| formula | space group | system | functional | remark | result | experiment |
|---|---|---|---|---|---|---|
| Pt2Cu3 | C2/m | - | MACE-MPA-0 (machine-learned potential) | - | VRH shear modulus G 52.52 GPa; aggregate Young's modulus Y (VRH) 142.9 GPa; ν (Hill average) 0.361; isotropic aggregate VP 4.115 km/s; speed of sound (shear waves, polycrystal) 1.921 km/s; Debye temperature (elastic) 270.1 K | - |
| TiTaSb | I4/mmm | - | GGA-PBEsol | - | mean atomic volume 19.0 Å³/atom | - |
| SrHfCuAs2 | I-4m2 | - | vdW-DF2 | - | electronic DOS in a window of about ±0.2 eV centered on the Fermi energy 0.810 states/eV per atom | - |
| HP-bismuth oxide | P31c | - | HSE | - | mean atomic volume 16.3 Å³/atom | Bi2O3 (P-421c): volume = 16.91 Å³/atom (diffraction) |
| RhPt3Zn4 | P4/mmm | +4.5% shear strain between [100] and [001] | GGA-PBEsol | - | calculated E_gap 0.00 eV | - |
| Ba3Lu4O9 | R32 | +1% biaxial strain in the (0001) plane | SevenNet-0 (machine-learned potential) | - | strain energy 2.507 meV/atom; mean biaxial stress (tension positive) 2.439 GPa | - |
| YIn2AlN4 | Pm | - | PBEsol on HSE06 bands with spin–orbit coupling | - | electron mobility averaged over all directions at room temperature 740.4 cm²/Vs; hole mobility at room temperature averaged over x, y and z 18.92 cm²/Vs | - |
| sodium peroxide | P63/mmc | at 4.5 GPa | AM05 | without LO-TO splitting | ω_max(Γ) 813 cm⁻¹ | NaO (P-62m) at ambient pressure: highest zone-centre phonon = 793 cm⁻¹ (powder, Raman spectroscopy) |
| ZrNi2Si2 | I4/mmm | - | GAM | without LO-TO splitting | ω_max(Γ) 572 cm⁻¹ | - |
| SrCa5S2Se4 | C2/m | - | r²SCAN | - | crystal density 3.575 g/cm^3; mean nearest-neighbor separation 2.925 Å; cell parameter a 7.241 Å; cell parameter along the b axis 12.55 Å; length of lattice vector c 7.240 Å; β (conventional cell) 109.4 deg | - |
| YZn3N3 | P63/mmc | - | GGA-PBEsol | - | lowest zone-center optical phonon frequency (negative if imaginary) 54.65 cm⁻¹; average κL at room temperature 6.681 W/mK; lattice thermal conductivity κ⊥ (normal to c) at room temperature 7.493 W/mK; lattice thermal conductivity κL along c at room temperature 5.057 W/mK; average lattice thermal conductivity of the isotopically pure crystal at room temperature 6.954 W/mK | - |
| Ac3LuO6 | Cm | - | HSE | - | E_form -3.41 eV atom⁻¹ | - |